crystal; symmetry; system; theory; remark; result; expt.
Cs4F2ICl; P4/m; -; RPBE; -; "calculated widest gap near the Fermi level 3.660 eV; calculated gap between filled and empty levels 3.660 eV"; -
TlGeI3; Cmcm, No. 63; neutral Ge_I defect (site 2 of 2), 30 atoms/cell; optB86b-vdW; -; "calculated widest gap near the Fermi level 0.859 eV; calculated gap between filled and empty levels 0.168 eV"; -
Cs3HF2; Immm, No. 71; neutral O_i defect, 30 atoms/cell; PBE0; -; "calculated widest gap near the Fermi level 5.137 eV; calculated gap between filled and empty levels 5.137 eV"; -
ilmenite-type LiTaO3; R-3; neutral Li interstitial, 40-atom cell; PBEsol; -; "calculated widest gap near the Fermi level 4.033 eV; calculated gap between filled and empty levels 0.015 eV"; undoped LiTaO3 (R3c): band gap = 4.8 eV (powder, UV-vis diffuse reflectance)
CaF2; I4/mmm; O substituting for F, under -2% of biaxial strain in the (001) plane, 25% O; HSE06; -; "calculated widest gap near the Fermi level 5.995 eV; calculated gap between filled and empty levels 0.000 eV; net spin moment of the cell 1 μB; largest spin moment on one atom 0.759 μB"; undoped CaF2 (Fm-3m): band gap = 12.0 eV (approximate value)
ordered Sc0.75Al0.25N; C2/m, No. 12; neutral V_N defect (next to 2 Al and 4 Sc), 32 atoms/cell; PBE; -; "calculated widest gap near the Fermi level 0.435 eV; calculated gap between filled and empty levels 0.000 eV"; -
Al3NPAs; Imm2, No. 44; -; LDA; -; "calculated widest gap near the Fermi level 0.397 eV; calculated gap between filled and empty levels 0.397 eV"; -
NaI; Fm-3m; -; r2SCAN; -; "calculated widest gap near the Fermi level 4.447 eV; calculated gap between filled and empty levels 4.447 eV"; band gap = 5.9 eV (at an uncertain temperature)
SnO2 (tin oxide); -; P_O defect in a sheet, 12.5% P substitution; LAK; doubtful: the cells may be in different spin or electronic states, so their differences needn't come from the stated change; "calculated widest gap near the Fermi level 1.856 eV; calculated gap between filled and empty levels 0.000 eV"; -
Ba2SnTiO6 (barium tin titanium oxide); Amm2, No. 38; neutral Ti_Ba defect, 30 atoms/cell; HSEsol; doubtful: the moment doesn't fit the electron count, so bands are partly filled on this k-mesh; "calculated widest gap near the Fermi level 1.646 eV; calculated gap between filled and empty levels 0.000 eV; net spin moment of the cell 1.25 μB; largest spin moment on one atom 0.645 μB"; -
GeSi2N4; P21/m; -; LDA; -; "calculated widest gap near the Fermi level 3.790 eV; calculated gap between filled and empty levels 3.790 eV"; -
ordered AlP0.875As0.125; R3m, No. 160; -; B3LYP; -; "calculated widest gap near the Fermi level 2.643 eV; calculated gap between filled and empty levels 2.643 eV"; -
LuAl3O6 (lutetium aluminum oxide); R3, No. 146; Hg_Al defect (site 1 of 3), site fraction 1/12; PBEsol; -; "calculated widest gap near the Fermi level 3.478 eV; calculated gap between filled and empty levels 0.000 eV"; -
BiCrO3; R32; neutral O vacancy (2-fold site), 30-atom cell; HSE06; -; "calculated widest gap near the Fermi level 0.953 eV; calculated gap between filled and empty levels 0.953 eV; net spin moment of the cell 18 μB; largest spin moment on one atom 2.986 μB"; undoped BiCrO3 (C2/c): band gap = 2.7 eV (approximate value)
ordered AlP0.5Sb0.5; Ima2, No. 46; As_P defect (site 2 of 2), site fraction 1/8; HSE06@PBE; -; "calculated widest gap near the Fermi level 0.912 eV; calculated gap between filled and empty levels 0.912 eV"; -
ordered GaSe0.5S0.5; P-6m2, No. 187; neutral S_Ga defect (next to 1 Ga and 3 Se), 32 atoms/cell; r2SCAN+D3(BJ); -; "calculated widest gap near the Fermi level 0.626 eV; calculated gap between filled and empty levels 0.626 eV"; -